| Formula | Space group | System | Theory | Remark | Result | measured |
|---|---|---|---|---|---|---|
| Mg7Si4O16H2 | C2, No. 5 | - | SCAN | - | bulk modulus 150 GPa | Mg1.75SiH0.5O4 (alloy, hydrous wadsleyite, Imma): bulk modulus = 153 GPa (single crystal, 298 K, K0' fixed at 4, X-ray diffraction) |
| B2 ruthenium aluminide | Pm-3m, No. 221 | - | r2SCAN+D3 | - | elastic constant C33 359 GPa; elastic constant C44 140 GPa; elastic constant C66 140 GPa | - |
| alpha-cesium chloride | Pm-3m, No. 221 | - | revPBE | - | highest Γ phonon frequency (with NAC) 131 cm⁻¹; zone-center LO phonon frequency 131 cm⁻¹ | zone-centre LO phonon = 165 cm⁻¹ (CsCl type, infrared reflectivity oscillator fit) |
| ε-tellurium tetraiodide | - | - | LDA | - | enthalpy of formation -0.1 eV atom⁻¹ | TeI4 (phase not stated): formation enthalpy = -41.1 kJ/mol (average from literature data) |
| Ruddlesden-Popper strontium orthotitanate | I4/mmm, No. 139 | with r2SCAN cell and atomic positions | r2SCAN0 | - | computed direct gap Eg^dir 4.75 eV | - |
| B2 thallium chloride | - | - | r2SCAN+D3 | D3 may have made this false | V/N 28 Å^3/atom | volume = 29.68 Å³/atom (diffraction) |
| α-titanium | - | - | r2SCAN0 | - | elastic constant C33 271 GPa; elastic constant C44 86.1 GPa; elastic constant C66 82.4 GPa | C33 = 180.7 GPa (single crystal), C44 = 46.5 GPa (experimental value quoted from Landolt-Börnstein), C66 = 35.2 GPa (single crystal) |
| LaCuOTe (lanthanum copper oxytelluride) | P4/nmm, No. 129 | - | B3LYP | - | enthalpy of formation -2.1 eV atom⁻¹ | - |
| cadmium silicon phosphide chalcopyrite | - | - | vdW-DF3-opt2 | - | rigidity modulus μ of the isotropic aggregate 39.1 GPa; polycrystalline elastic modulus E 101 GPa; Poisson's ratio (polycrystalline average) 0.288; elastic constant C11 119 GPa; elastic constant C12 57.8 GPa; elastic constant C13 63.7 GPa | - |
| CaC2-type barium peroxide | - | - | B3LYP | of the electrons alone, at long wavelengths | refraction index 1.77; birefringence 0.0756 | refractive index = 1.775 (at 589 nm, middle principal value) |
| KPb2Cl5 (potassium lead chloride) | P21/c, No. 14 | - | HSE06, Reuss's bound, as under hydrostatic pressure | it relaxed far from the starting structure | bulk modulus 16 GPa | - |
| BaTi4O9 (barium tetratitanate) | Pmmn, No. 59 | - | BLYP | - | V/N 13 Å^3/atom | - |
| Ag2MoO4 | Fd-3m | - | optB86b-vdW | - | enthalpy of formation -1.2 eV atom⁻¹ | formation enthalpy = -200.4 kcal/mol, or -1.241 eV/atom |
| Pb5S2I6 | C2/m, No. 12 | - | r2SCAN+D4 | - | V/N 37 Å^3/atom | volume = 35.26 Å³/atom (diffraction) |
| cubic SrTiO3 | Pm-3m | - | GGA-PBE | - | rigidity modulus μ of the isotropic aggregate 109 GPa; polycrystalline elastic modulus E 269 GPa; Poisson's ratio (polycrystalline average) 0.237; elastic constant C11 314 GPa; elastic constant C12 98.7 GPa; elastic constant C13 98.7 GPa | shear modulus = 116.8 GPa, Young's modulus = 267 GPa, Poisson's ratio = 0.236, C11 = 318.1 GPa (cubic, single crystal), C12 = 102.5 GPa (cubic perovskite, single crystal, 295 K) |
| Cs2AgSbCl6 double perovskite | Fm-3m | on the r2SCAN+rVV10 structure | B3LYP | - | computed direct gap Eg^dir 3.66 eV | - |
| SrAl2O4 | P21 | - | optB88-vdW | - | unit cell dimension a 5.196 angstrom; unit cell dimension b 8.844 angstrom; unit-cell edge length c 8.448 angstrom; angle between the a and c axes 93.57 ° | a = 8.444, b = 8.822, c = 5.16 Å (298 K, powder diffraction, on the paper's own axes) |
| hcp yttrium | P63/mmc, No. 194 | - | rev-vdW-DF2 | - | bulk modulus 42 GPa | bulk modulus = 40 GPa (hcp, equation of state fit) |
| monoclinic potassium chlorate | - | - | PET-OMat (a learned potential that was trained on PBE), at its own relaxed structure and not DFT's | - | enthalpy of formation -0.7 eV atom⁻¹ | formation enthalpy = -391 kJ/mol (298 K) |
| CaZnOS (calcium zinc oxysulfide) | P63mc, No. 186 | with r2SCAN cell and atomic positions | HSE | - | computed direct gap Eg^dir 4.04 eV | band gap = 3.7 eV (experimental value quoted from Sambrook et al. 2007) |
| rocksalt rubidium chloride | Fm-3m, No. 225 | after r2SCAN+rVV10 structural relaxation | r2SCAN+rVV10 with independent particles and G0W0's gap, where absorption reaches 1 per μm | - | computed optical bandgap (Eg^opt) 8.33 eV | band gap = 8.2 eV (rocksalt, 80 K, direct, Γ15(3/2)-Γ1 interband threshold, optical absorption) |
| Nb3Br8 (triniobium octabromide) | R-3m, No. 166 | - | vdW-DF2 | - | V/N 29 Å^3/atom | volume = 25.64 Å³/atom (diffraction) |
| IrEuGe3 | I4mm, No. 107 | - | r2SCAN+D4 | in its own antiferromagnetic order | total magnetic moment per atom 0.0 μB per atom | saturation moment per atom = 1.4 μB (single crystal, in a saturating field, high-field magnetization) |
| Sn4Ni3 | C2/m, No. 12 | - | r2SCANh | - | V/N 18 Å^3/atom | volume = 17.86 Å³/atom (diffraction) |